DFT results

[GGA-PBE] WMoN2 (P63/mmc), -1.5% biaxial strain in the (0001) plane: strain normal to the (0001) plane = 0.830 %
[PET-OMat-S (machine-learned potential)] ordered Pt2Ge0.5Si0.5 (No. 12): shear modulus (Hill average) = 54.77 GPa, Young's modulus (Hill average) = 149.7 GPa, Poisson's ratio (Hill average) = 0.366, longitudinal speed of sound in a polycrystal = 4.182 km/s, transverse speed of sound in a polycrystal = 1.920 km/s, elastic Debye temperature = 253.5 K
[LDA] FeSe (No. 67): volume = 17.6 Å³/atom [expt.: FeSe (P4/nmm): volume 19.65 Å³/atom (293 K, diffraction)]
[PET-OMat-S (machine-learned potential)] Mn3Sn (P63/mmc): formation energy = 0.08 eV/atom
[SevenNet-l3i5 (machine-learned potential)] Zr4GeO10 (R-3m): elastic constant C44 = 139.9 GPa, Poisson's ratio (Hill average) = 0.348, longitudinal speed of sound in a polycrystal = 7.410 km/s, transverse speed of sound in a polycrystal = 3.575 km/s, elastic Debye temperature = 538.0 K
[r²SCAN] PbMg5S3Se3 (No. 8), at a pressure of 4 GPa (remark: doubtful): hole mass (harmonic mean over directions) = 1.061 m_e
[r²SCAN] BaSr2Zr3O9 (No. 123): electron effective mass = 0.52 m_e
[GGA-PBE] PbS2O5 (No. 14), +2% biaxial strain parallel to (001): hole mass (harmonic mean over directions) = 1.653 m_e
[r²SCAN] Ge7Sn5 (No. 146): formation energy = 0.05 eV/atom
[PET-OMat-S (machine-learned potential)] akimotoite (MgSiO3), uniaxially strained by +1% along [0001]: lowest optical phonon at the zone centre (negative if imaginary) = 258.3 cm⁻¹
[PET-MAD-S 1.6 (machine-learned potential)] ordered Ba0.5Ca0.5AgSi (No. 25): lowest optical phonon at the zone centre (negative if imaginary) = 77.40 cm⁻¹
[SevenNet-l3i5 (machine-learned potential)] LiNbO3-type InFeO3 (R3c), +2% biaxial strain in the (11-20) plane (remark: not the ground state): energy relative to the unstrained cell = 6.523 meV/atom, mean in-plane stress, positive in tension = 4.329 GPa